tetragonal MgZnSe₂ (P4/mmm), (110) slab, 13.6 Å thick film | PBE (remark: doubtful) | DOS near EF (about ±0.2 eV) 0.090 states/eV per atom
hexagonal RhCo (P6̄m2), (112̄0) slab, 3.9 Å thick film | PBEsol (remark: doubtful) | DOS near EF (about ±0.2 eV) 1.441 states/eV per atom | spin polarization P close to the Fermi level -13.94 %
rhombohedral PdNi (R3̄m), (101̄0) slab, 4.6 Å thick film | LDA | DOS near EF (about ±0.2 eV) 1.783 states/eV per atom | spin polarization P close to the Fermi level -75.74 % | maximum local spin moment 0.927 μ_B
TaW (Cmmm), (100) surface, 9.6 Å film | PBE | DOS near EF (about ±0.2 eV) 1.215 states/eV per atom
rhombohedral NiCu₂Al (R3̄m) | PBEsol | DOS near EF (about ±0.2 eV) 0.604 states/eV per atom | average Fermi velocity 4.374 10⁵ m/s
YCl (R-3m), sheet, 1 layer | PBE+D3(BJ) | DOS near EF (about ±0.2 eV) 1.584 states/eV per atom
monoclinic TaSn₂S₅Se (Cm), isolated sheet, layer count 1 | r2SCAN+rVV10 | DOS near EF (about ±0.2 eV) 0.204 states/eV per atom
cubic trichromium silicide (Fm3̄m), (110) slab, 8.0 Å thick film | vdW-DF-cx (remark: doubtful) | DOS near EF (about ±0.2 eV) 1.087 states/eV per atom | spin polarization P close to the Fermi level -6.30 % | maximum local spin moment 1.614 μ_B
tetragonal LaAl₄ (I4/mmm), (100) slab, 8.7 Å thick film | WC (remark: doubtful) | DOS near EF (about ±0.2 eV) 0.433 states/eV per atom
tetragonal Y₃Al₂ (P4₂/mnm), (100) slab, 16.5 Å thick film | PBE | DOS near EF (about ±0.2 eV) 1.143 states/eV per atom
Au (Fm-3m), (111) surface, 11.8 Å film | r2SCAN+D3(BJ) | DOS near EF (about ±0.2 eV) 0.291 states/eV per atom
NbReSi (P-62m) | RPBE | DOS near EF (about ±0.2 eV) 0.692 states/eV per atom
hexagonal Fe₃Sn (P6₃/mmc), (0001) slab, 8.5 Å thick film | PBEsol | DOS near EF (about ±0.2 eV) 0.753 states/eV per atom | spin polarization P close to the Fermi level -29.78 % | maximum local spin moment 2.371 μ_B
B3N2P (P3m1), (11-20) surface, 8.3 Å film | PBEsol | DOS near EF (about ±0.2 eV) 0.042 states/eV per atom
rock-salt nickel oxide, (001) slab, 10.2 Å thick film | PBEsol+U (remark: doubtful) | DOS near EF (about ±0.2 eV) 0.791 states/eV per atom
tetragonal LiAg₃ (I4/mmm), (100) slab, 6.0 Å thick film | WC (remark: doubtful) | DOS near EF (about ±0.2 eV) 0.376 states/eV per atom
tetragonal HfZr₂N₃ (I4/mmm) | PBEsol | DOS near EF (about ±0.2 eV) 0.308 states/eV per atom
monoclinic Co₃Pd₂ (C2/m) | PBEsol | DOS near EF (about ±0.2 eV) 0.945 states/eV per atom | spin polarization P close to the Fermi level -72.27 % | maximum local spin moment 1.809 μ_B
monoclinic PtCu₂ (P2₁/m), (100) slab, 8.9 Å thick film | PBEsol | DOS near EF (about ±0.2 eV) 0.469 states/eV per atom
bcc iron, (111) slab, 6.4 Å thick film | PBEsol | DOS near EF (about ±0.2 eV) 1.199 states/eV per atom | spin polarization P close to the Fermi level 13.91 % | maximum local spin moment 2.793 μ_B
orthorhombic WNb (Cmmm), (010) slab, 4.6 Å thick film | r2SCAN | DOS near EF (about ±0.2 eV) 1.186 states/eV per atom
C49 TiSi2 (Cmcm), (001) surface, 9.0 Å film | rVV10 | DOS near EF (about ±0.2 eV) 0.366 states/eV per atom
CoNiSi2, (010) film, about 12 Å thick (on the ordered crystal's own axes), with Ru for the outermost Co | PBE | DOS near EF (about ±0.2 eV) 0.381 states/eV per atom
InGaTe2 (R-3m), (11-20) surface, 6.3 Å film | LDA | DOS near EF (about ±0.2 eV) 0.282 states/eV per atom
rock-salt InAs (Fm-3m), (001) surface, 8.5 Å film | PBEsol+SOC | DOS near EF (about ±0.2 eV) 0.587 states/eV per atom
B2 PdCu, (110) slab, 10.7 Å thick film | LDA (remark: doubtful) | DOS near EF (about ±0.2 eV) 0.684 states/eV per atom
TaW2, (001) film, about 14 Å thick ({110} on the underlying cubic axes), with Nb for the outermost W | rev-vdW-DF2 | DOS near EF (about ±0.2 eV) 0.742 states/eV per atom
hcp nickel | PBEsol | DOS near EF (about ±0.2 eV) 1.998 states/eV per atom | average Fermi velocity 1.970 10⁵ m/s | spin polarization P close to the Fermi level -83.21 % | maximum local spin moment 0.643 μ_B [experiment: Ni (Fm-3m): ordered moment = 0.62 μB (for Ni, neutron scattering)]
CsCl-type NiMn, (110) slab, 6.1 Å thick film | PBEsol | DOS near EF (about ±0.2 eV) 0.784 states/eV per atom | spin polarization P close to the Fermi level -14.05 % | maximum local spin moment 3.671 μ_B
L12 Zr₃Al, (111) slab, 5.1 Å thick film | PBE | DOS near EF (about ±0.2 eV) 2.001 states/eV per atom
B2 ruthenium monosilicide, (110) slab, 10.2 Å thick film | PBE | DOS near EF (about ±0.2 eV) 0.378 states/eV per atom
orthorhombic Ni₃Sn₂ (Pnma), (001) slab, 8.2 Å thick film | PW91 | DOS near EF (about ±0.2 eV) 0.764 states/eV per atom